Simulation summary

| compound | space group | system | experiment | method | remark | result |
|---|---|---|---|---|---|---|
| orthorhombic Li1 Mg14 Zr1 | Amm2, no. 38 | V_{Mg}⁰ (site 2 of 7), relative to the pure elements, supercell of 32 atoms | - | GGA-PBEsol | - | energy of formation 0.94 eV |
| Sn3Ge4Si3 | Cm | neutral Si vacancy (next to 1 Ge and 3 Si), 30-atom cell, from the pure elements | - | PET-OMat-S (machine-learned potential) | - | energy of formation 0.87 eV |
| monoclinic Au1 Cu2 Sn3(110) | C2/m, no. 12 | d_slab = 8.2 Å | - | GGA-PBEsol | - | E_surf 0.92 J/m^2 |
| monoclinic ordered Ga₀.₇₅Al₀.₂₅Sb₀.₅As₀.₅ | Pm, no. 6 | - | - | PET-OMat-S (machine-learned potential) | - | shear modulus (VRH average) 33.16 GPa; aggregate Young's modulus Y (VRH) 82.16 GPa; highest zone-center phonon frequency of the computed cell 335.9 cm⁻¹ |
| M'-YTaO4 | P2/c | (010) surface, 16.3 Å film | YTaO4 (P2/c): optical gap = 5.1 eV (at an unstated temperature, from absorption and luminescence, on a powder) | GGA-PBEsol | - | calculated band gap 4.06 eV |
| monoclinic In1 N6 Sc5 | C2/m, no. 12 | - | - | GGA-PBEsol | - | V/N 11.4 A^3/atom |
| tetragonal ordered SrHf₀.₅Ti₀.₅O₃ | I4/m, no. 87 | V_{Sr}⁰, 30 atoms/cell | - | GGA-PBEsol | - | mean outward relaxation of the nearest neighbours around the defect 0.063 Å; maximum host-atom displacement 0.331 Å |
| rhombohedral CsGeCl3 | R3m | - | - | HSE06@PBE | - | calculated minimum direct band gap 2.681 eV |
| rhombohedral ordered Si₀.₅Ge₀.₅(112̄0) | R3m, no. 160 | 6.0 Å slab, dangling bonds saturated with H | - | PET-OMat-S (machine-learned potential) | - | E_surf with the bulk solid and H₂ molecules as reference states 0.150 J/m^2 |
| rhombohedral Al1 Ga1 In1 O6 Sc1 | R3, no. 146 | - | - | GGA-PBEsol | - | calculated largest gap near EF 3.061 eV; calculated HOMO-LUMO gap 3.061 eV |
| CdCl2-type NiI₂ | - | 2D sheet, number of layers: 3 | - | PBE+D3(BJ) | not the ground state | VBM depth below vacuum 5.09 eV |
| tetragonal Ag1 As2 Cu1 Mg2(001) | P4̄m2, no. 115 | d_slab = 19.9 Å | - | SevenNet-0 (machine-learned potential) | - | E_surf 0.35 J/m^2 |